{"formula": "Ga₄Se₃Te", "sg": "P3̄m1, No. 164", "case": "17% unlike-species pairs, P3̄m1 ordering", "xc": "PBE+D3(BJ)", "mean electron effective mass [electron masses]": 0.09}
{"formula": "cubic perovskite BaRuO3", "sg": "Pm-3m", "case": "on the lattice of SrRuO3", "xc": "r2SCAN", "density of states within about 0.2 eV of the Fermi level [states/eV per atom]": 0.249, "spin polarisation near the Fermi level [%]": -47.73, "largest spin moment on one atom [μB]": 1.551}
{"formula": "BiNbO₆Sr₂", "sg": "P4/mmm, No. 123", "xc": "PBEsol", "remark": "doubtful: the gap is so narrow that the bands may be crossed or inverted", "calculated smallest direct gap [eV]": 0.532}
{"formula": "K3SbS4", "sg": "Cmc21", "case": "-1% biaxial strain in the (001) plane", "xc": "PBE", "calculated smallest direct gap [eV]": 2.168}
{"formula": "wurtzite InN", "sg": "P63mc", "case": "at 4.5 GPa", "experimental value": "InN (P63mc) at ambient pressure: volume 15.39 Å³/atom (diffraction)", "xc": "GFN1-xTB (tight binding)", "volume [Å³ per atom]": 16.5}
{"formula": "Al₃N₈V₃", "sg": "Pm, No. 6", "xc": "PBE", "calculated smallest direct gap [eV]": 0.918}
{"formula": "TiSTe", "sg": "P-6m2", "xc": "PBEsol", "density of states within about 0.2 eV of the Fermi level [states/eV per atom]": 0.813, "largest spin moment on one atom [μB]": 0.000}
{"formula": "B2 MgAg", "sg": "Pm-3m", "experimental value": "C11 85.35 GPa (beta', single crystal, 200 K), C12 56.35 GPa (beta', single crystal, 300 K), C44 51.7 GPa (beta', single crystal, 77 K)", "xc": "PET-MAD-S 1.6 (machine-learned potential)", "shear modulus (Hill average) [GPa]": 28.71, "Young's modulus (Hill average) [GPa]": 75.10, "elastic constant C11 [GPa]": 80.16, "elastic constant C12 [GPa]": 57.73, "elastic constant C44 [GPa]": 52.78, "Poisson's ratio (Hill average)": 0.308}
{"formula": "Zr3Ti3In2C2", "sg": "P-4m2", "xc": "PBE", "lattice constant a [Å]": 4.432, "lattice constant c [Å]": 8.828, "density [g/cm³]": 6.424, "mean distance to the nearest neighbour [Å]": 2.373}
{"formula": "tetragonal O₃PbTi", "sg": "P4mm, No. 99", "experimental value": "a = 3.896, c = 4.136 Å (tetragonal perovskite type)", "xc": "rVV10", "remark": "doubtful", "lattice constant c [Å]": 4.455}
{"formula": "Ni₄PbZn", "sg": "P6̄m2, No. 187", "xc": "PBE", "calculated band gap [eV]": 0.00}
{"formula": "AsHg₂I", "sg": "P3m1, No. 156", "xc": "PET-MAD-S 1.6 (machine-learned potential)", "volume [Å³ per atom]": 34.3}